DFT results

GFN1-xTB (tight binding) run on SnSi5 [R32], with the lattice vectors of GeSi5 finished: elastic modulus C44 = 29.69 GPa, isotropic Poisson ratio (VRH) = 0.322, polycrystalline longitudinal elastic wave velocity v_l = 6.785 km s⁻¹, transverse elastic wave velocity in the polycrystal = 3.480 km s⁻¹, Debye temperature derived from elastic moduli = 411.8 K
LDA run on Ag5Al4 [Immm], -2.4% (010) biaxial strain finished: N(E) within ~0.2 eV of E_F = 0.328 states/eV per atom
PET-MAD-S 1.6 (machine-learned potential) run on Na2AgPS4 [I-4] finished: modulus of rigidity (Hill average) = 10.84 GPa, aggregate Young's modulus Y (VRH) = 29.43 GPa, elastic modulus C11 = 58.17 GPa, elastic modulus C12 = 30.11 GPa, elastic modulus C13 = 25.82 GPa, elastic modulus C33 = 38.81 GPa
GGA-PBEsol run on Cs2CeBr6 [P-3m1] finished: lowest zone-centre optic mode frequency (negative when imaginary) = 18.69 1/cm
SCAN run on Sc4PdNi3 [R-3m] (remark: doubtful: it includes the strain energy of another functional's geometry) finished: E_f = -0.6 eV/atom
GGA-PBEsol run on GeGa2S4 [C2/m] finished: calculated band gap = 0.0 eV
CAM-B3LYP run on CdO [P63mc] finished: calculated E_g (direct) = 3.834 eV, median ħω of optical transitions = 9.697 eV [measured: CdO (Fm-3m): smallest direct gap = 2.29 eV (polycrystal, Burstein-shifted, degenerate n-type, 0.9-1.6e20 electrons per cm3, photocurrent quantum-yield spectra)]
MACE-MPA-0 (machine-learned potential) run on Rb2K2AgAuP2 [Pm], +0.75% (010) biaxial strain finished: E_strained − E_unstrained = 0.381 meV/atom, mean in-plane stress σ_∥ (positive = tensile) = 0.268 GPa
WC run on Ti3NbSiC2 [Cmcm] (remark: doubtful: it includes the strain energy of another functional's geometry) finished: E_f = -0.9 eV/atom
PET-MAD-S 1.6 (machine-learned potential) run on Y3Te2S2 [C2/m] finished: K_0 = 45 GPa
r²SCAN run on CuZnO2 [I4_1/amd] finished: magnetic moment = 0.2 μB/atom
LDA run on Sn3Sb6Te11Se [Cm] (remark: doubtful: it includes the strain energy of another functional's geometry) finished: E_f = -0.2 eV/atom
HSE run on ScCuSO [R3m] finished: calculated band gap = 2.2 eV
GW (G₀W₀@PBEsol) run on TiC [Cmmm] finished: calculated band gap = 0.0 eV
HSE run on CsTaSb2O8 [C2/m] finished: cell volume per atom = 21 A^3/atom
LDA (VWN) run on LaMn2Si2C [P4/mmm], ferromagnetic finished: magnetic moment = 0.0 μB/atom
rev-vdW-DF2 run on MgBi2Te4 [R-3m] finished: m_e* = 0.12 m₀
HSE06+D3 run on Sb4TeSe3Cl4 [P3m1], -0.8% (0001) biaxial strain (remark: doubtful: the k-points may have missed a band edge, or a crossing of bands) finished: calculated band gap = 1.7 eV
GGA-PBEsol run on CoAg [R-3m], spins alternating (10-11) planes finished: theoretical density = 10.14 g/cc, average nearest-neighbor distance = 2.626 Å
HSE run on CsTl2NbTe4 [I-42m] finished: cell volume per atom = 41 A^3/atom
PET-OMat-S (machine-learned potential) run on Au6BBi2 [Fm-3m] finished: cell volume per atom = 19 A^3/atom
MACE-MPA-0 (machine-learned potential) run on ordered AlP0.25As0.25Sb0.5 [Cm], ε_[001] = +3%, uniaxial finished: E_strained − E_unstrained = 5.492 meV/atom, tension-positive uniaxial stress = 2.311 GPa
HSE run on WMo2O8 [P-3m1] finished: N(E) within ~0.4 eV of E_F = 0.204 states/eV per atom
SCAN run on V3Fe [Pm-3n], on the lattice of V3Rh finished: magnetic moment = 0.1 μB/atom
HSE run on ilmenite-type ZnSiO3 [R-3], ε_[0001] = +3.6%, uniaxial finished: cell volume per atom = 9 A^3/atom [measured: unstrained ZnSiO3 (C2/c): volume = 11.05 Å³/atom (diffraction)]
RPA@r2SCAN run on TiTa3B4 [Pmm2] finished: E_f = -0.9 eV/atom
r²SCAN run on AlGaS2Se [Cmc2_1] (remark: doubtful) finished: m_e* = 0.42 m₀
HSE06+D3(BJ) run on Sn3SSe3Te2 [P3m1] finished: N(E) within ~0.2 eV of E_F = 0.123 states/eV per atom
GGA-PBEsol run on IrCo3Si8 [Cmmm] finished: E_f = -0.6 eV/atom
PET-OMAD-S (machine-learned potential) run on CaAg2Ga3 [P6/mmm] finished: modulus of rigidity (Hill average) = 32.98 GPa, aggregate Young's modulus Y (VRH) = 85.25 GPa, elastic modulus C11 = 108.4 GPa, elastic modulus C12 = 41.58 GPa, elastic modulus C13 = 44.01 GPa, elastic modulus C33 = 146.7 GPa
r²SCAN run on Sn5SSe3Te [I4mm], at 0.5 GPa finished: cell volume per atom = 28 A^3/atom
GGA-PBEsol run on cubic KCdF3 [Pm-3m] finished: median ħω of optical transitions = 12.24 eV